Formula & Space group & Case & lab value & Theory & Remark & Result \\
\hline
HfTi₂SnS₈ & P3m1 & at 2 GPa & - & r2SCAN+D3(BJ) & - & average volume per atom 20 A^3/atom \\
InCu₃Se₂ & C2/m & - & - & DFT-LDA & doubtful: the gap is so narrow that the bands may be crossed or inverted & theoretical VBM–CBM gap 0.0 eV \\
Zn₃CuSe₄ & P-43m & - & - & SevenNet-0 (machine-learned potential) & - & G_H 16.57 GPa; isotropic Young's modulus in the Voigt–Reuss–Hill (VRH) scheme 45.48 GPa; elastic constant C11 70.34 GPa; elastic constant C12 53.87 GPa; elastic constant C44 26.38 GPa; Poisson's ratio ν_H in the Hill approximation 0.372 \\
Re₂AlGaSi₂ & P4mm & - & - & TASK & - & theoretical VBM–CBM gap 0.6 eV \\
YNi₂In & P6₃/mmc & - & - & MACE-MPA-0 (machine-learned potential) & - & G_H 34.95 GPa; isotropic Young's modulus in the Voigt–Reuss–Hill (VRH) scheme 90.74 GPa; elastic constant C11 137.3 GPa; elastic constant C12 75.72 GPa; elastic constant C13 45.08 GPa; elastic constant C33 93.47 GPa \\
Nb₂Sn₃S₁₀ & C2/m & - & - & rVV10 & - & m_h* (harmonic average over directions) 0.862 m0 \\
ordered GaSb₀.₂₅As₀.₇₅ & Cm & +3% uniaxial strain along [001] & - & r2SCAN+SOC & - & E_strained − E_unstrained 7.246 meV/atom; uniaxial normal stress (compression negative) 3.179 GPa \\
C₂H₄Sb₄ & P2₁/c & +2% biaxial strain in the (010) plane & - & r2SCAN+D3(BJ) & - & density of electronic states g(E) within roughly 0.4 eV on either side of the Fermi level 0.145 states/eV per atom; E_strained − E_unstrained 2.439 meV/atom; mean in-plane normal stress in the tension-positive convention 1.068 GPa \\
RuIn3 & P42/mnm & -1.6% uniaxial strain along [100] & - & GGA-PBEsol & - & average volume per atom 22 A^3/atom \\
Ti2Fe2RhPdAl2 & P-4m2 & - & - & DFT-LDA & - & density of electronic states g(E) within roughly 0.2 eV on either side of the Fermi level 0.516 states/eV per atom; largest on-site spin moment 0.001 μB \\
NaHCl₂ & Pnnm & +4.5% uniaxial strain along [010] & - & DFT-LDA & - & effective mass of electrons 0.42 m0 \\
RuCoCuAl & P4mm & +4.5% shear strain between [001] and [110] & - & r²SCAN & - & net magnetic moment μ 0.5 μB/atom \\
C₃₀H₂₀OS & P-1 & - & - & HISS+SOC & - & theoretical VBM–CBM gap 2.0 eV \\
Ca₂MgAg₄Zn₃ & P-4m2 & - & - & PET-MAD-S 1.6 (machine-learned potential) & - & lowest zone-centre optic mode frequency (negative when imaginary) 50.16 cm⁻¹ \\
K₂TeO₂F₄ & I4/m & - & - & SevenNet-l3i5 (machine-learned potential) & - & average volume per atom 19 A^3/atom \\
NaHg₂AlS₄ & I-42m & - & - & mTASK & - & effective mass of electrons 0.23 m0 \\
SrMoTeO₆ & P312 & - & - & r²SCAN & - & E_form -2.0 eV per atom \\
vanadium pentoxide & Pbam & - & - & r²SCAN & doubtful & m_h* (harmonic average over directions) 2.320 m0 \\
CuPt₂CoAl₄ & Cmmm & - & - & r²SCAN & - & density 9.690 g cm⁻³; average nearest-neighbour interatomic distance 2.525 Å; a-axis length 6.406 Å; b-axis length 11.75 Å; c 2.827 Å; mean distance between the cobalt site and the 8 closest atoms 2.462 Å \\
SbAlPAs & I4₁md & - & - & GGA-PBEsol & - & density of electronic states g(E) within roughly 0.2 eV on either side of the Fermi level 0.328 states/eV per atom \\
C₁₆H₁₅ & P-1 & at 2 GPa & - & r2SCAN+D3(BJ) & - & lowest zone-centre optic mode frequency (negative when imaginary) 61.03 cm⁻¹ \\
In6AsS4 & Cmcm & - & - & HSE & - & density of electronic states g(E) within roughly 0.4 eV on either side of the Fermi level 0.206 states/eV per atom \\
HfZr₂PdNi₃As₄ & Pm & - & - & SevenNet-l3i5 (machine-learned potential) & - & average volume per atom 17 A^3/atom \\
Ag2Li2TiS4 & I-42m & -2% uniaxial strain along [001] & - & HSE & - & threshold energy for strong absorption (10 per micrometer) 3.340 eV; reflectance R at λ = 589 nm 17.36 %; 589 nm refractive index 2.429; imaginary part of the refractive index at 589 nm 0.000; 193 nm refractive index 1.525; imaginary part of the refractive index at 193 nm 0.985 \\
Au₂SnSb₂ & R-3m & -3% biaxial strain in the (0001) plane & - & DFT-LDA & - & average volume per atom 23 A^3/atom \\
VSn₄Te₁₀ & P-3m1 & -3% uniaxial strain along [11-20] & - & HSE06+D3(BJ) & - & theoretical VBM–CBM gap 0.0 eV \\
CuZr & Cm & -4.5% uniaxial strain along [001] & - & r²SCAN & - & distance from zirconium to the furthest atom in its first coordination sphere 3.425 Å; average transverse strain 1.945 % \\
Hf₂Ni₂AlAs & I-42d & +2% uniaxial strain along [001], other dimensions held & - & GW (G₀W₀@HSE06) & - & theoretical VBM–CBM gap 1.0 eV \\
LiNaPb2Cl6 & R3 & - & - & GGA-PBEsol & - & effective mass of electrons 1.33 m0 \\
Sc₂TaNbO₈ & Pnc2 & - & - & r²SCAN & doubtful & m_h* (harmonic average over directions) 2.044 m0 \\
LiTiPt₆ & P4/mmm & - & - & PET-OMat-S (machine-learned potential) & - & lowest zone-centre optic mode frequency (negative when imaginary) 82.56 cm⁻¹ \\
bismuth trifluoride & P6₃/mmc & at 10 GPa & BiF3 (Fm-3m) at ambient pressure: volume 12.10 Å³/atom (295 K, diffraction) & HSE & - & average volume per atom 12 A^3/atom \\